formula; symmetry; case; theory; remark; result; experimental value
MgGaVO4 (magnesium gallium vanadium oxide); P4122, #91; -; HSE06; without scattering by spins; "κL along a at room temperature (HSE06, BTE) 29.68 W/(m K); HSE06-BTE κl ∥ b at room temperature 29.68 W/(m K); component of the lattice thermal conductivity tensor along c at room temperature (DFT-HSE06, BTE) 28.41 W/(m K); average isotopically pure lattice thermal conductivity at room temperature (BTE, HSE06) 29.62 W/(m K); largest eigenvalue of the κl tensor at room temperature (HSE06 + BTE) 29.68 W/(m K)"; -
ThPtSi (thorium platinum silicide); P-6m2, #187; -; r2SCAN; -; cell volume per atom 21.3 A^3/atom; -
Zn2GeSe4; I-42m, #121; -; PBEsol, with HSE06's band energies; -; "τm (holes) 19 fs; hole mobility μh along the tetragonal, trigonal or hexagonal c axis 42 cm2/V·s; hole mobility along the highest-mobility axis (full matrix elements) 42 cm2/V·s; abs(S) at nh = 10¹⁸ cm⁻³ (same model) 500 μV/K; hole density-of-states effective mass (HSE06 bands) 1.16 m₀; ab-plane electron mobility μe for tetragonal, trigonal or hexagonal symmetry 410 cm2/V·s"; -
2H-NbS2; -; -; rev-vdW-DF2; -; cell volume per atom 19.5 A^3/atom; -
Sr4Ta6O19 (strontium tantalum oxide); I23, #197; -; the Bethe-Salpeter equation (on r2SCAN's bands); -; "Bethe-Salpeter binding energy Eb of the first singlet exciton 0.358 eV; singlet–triplet exchange splitting of the lowest exciton 0.800 meV; offset above S1 of the lowest singlet exciton that is not optically dark 219 meV"; -
CuAl5S8 (copper aluminum sulfide); P-42m, #111; (001) face; r2SCAN; -; valence band maximum below the vacuum level 6.03 eV; -
In3AlAs4 (indium aluminum arsenide); P-43m, #215; -; r2SCAN+rVV10; -; cell volume per atom 26.6 A^3/atom; -
intermetallic Zr4TcZn3; Im-3m, #229; -; r2SCAN; -; magnetic moment per atom 0.00 μB per atom; -
Gd6TeO12; R-3, #148; (0001) face; r2SCAN; -; specific surface energy 0.92 J/m^2; -
chalcopyrite AgGaTe2; -; -; r2SCAN; -; "electron effective mass for density of states calculations 0.08 m₀; density of states effective mass of holes mdh 0.46 m₀; smallest splitting between the lowest and next conduction bands near the conduction band minimum 1.38 eV; minimum directional electron effective mass 0.08 m₀; electron effective mass in the heaviest direction 0.10 m₀; energy of the lowest opposite-spin conduction state above the conduction band minimum 0.00 eV"; -
BiSb3Te6; R3m; -; r2SCAN+rVV10; -; "shear modulus 20 GPa; tensile modulus 49 GPa"; Bi0.5Sb1.5Te3 (alloy, R-3m): shear modulus = 21.1 GPa (initial sample before powdering, 4 mass% excess Te, ultrasonic), Young's modulus = 48 GPa (polycrystal, ball milled, spark plasma sintered, grain size about 0.5 um, PEM)
hexagonal Co2Ge; P63/mmc; -; r2SCAN, from the optical spectrum; -; plasma frequency of the conduction electrons 2.68 eV; -
ScNbO4 (scandium niobium oxide); Cmcm, #63; -; r2SCAN; -; "density 4.68 g/cm³; energy above the convex hull of competing phases 50 meV atom⁻¹; atomisation energy per atom 6.95 eV per atom"; -
zinc-blende CuI; -; gap: HSE06, wavelength: 589, thickness: 500; r2SCAN+rVV10 with independent particles and HSE06's gap, where absorption reaches 1 per μm; -; photon energy at α = 1 × 10⁴ cm⁻¹ 2.74 eV; -
ZrPdGe (zirconium palladium germanide); Pnma, #62; (210) face; r2SCAN; -; specific surface energy 1.60 J/m^2; -
W2GaC (tungsten gallium carbide); P63/mmc, #194; -; r2SCAN, from the Fermi surface; -; average plasma frequency ωp 5.95 eV; -
rhombohedral Ni3Se2; -; -; r2SCAN; -; magnetic moment per atom 0.00 μB per atom; -
La2H3O; Pn-3m, #224; -; Meep, on r2SCAN+rVV10; -; "wire-grid extinction ratio (ER) at λ = 193 nm 23.7 dB; wire-grid transmittance T at λ = 193 nm 31 %"; -
LuSnSbO6; P21/c, #14; -; HSE06; -; heat of formation -2.14 eV per atom; -
Fe2B7 (iron boride); Pbam, #55; -; r2SCAN; -; heat of formation -0.10 eV per atom; -
K2MnO4; Pnma; -; r2SCAN+U; -; bulk elastic modulus 31 GPa; -
CuGePS; R3m; temperature: 600, bands: hse06; Boltzmann transport at a constant relaxation time (r2SCAN's bands fitted to HSE06's, with spin-orbit coupling); -; Seebeck coefficient α (no doping, 600 K) -208 μV/K; -
intermetallic LaNi3In6; Pmmn, #59; -; r2SCAN; -; cell volume per atom 20.1 A^3/atom; volume = 20.12 Å³/atom (diffraction)
MgZnS2 (magnesium zinc sulfide); P-4m2, #115; -; r2SCAN+rVV10, for one domain at 0 K; -; magnitude of the longitudinal piezoelectric coefficient d33 along c 0.0 pC/N; -